DFT results

| Compound | Symmetry | System | Method | Remark | Result | measured |
|---|---|---|---|---|---|---|
| WP2 | Cmc21 | +2% uniaxial strain along [010] | DFT (PBE) | - | volume 15.1 Å³/atom | unstrained WP2 (Cmc21): volume = 14.64 Å³/atom (diffraction) |
| Mg2 O6 Sn1 Zr1 | P4/mmm, no. 123 | - | WC | doubtful | hole mass (harmonic mean over directions) 1.669 m_e | - |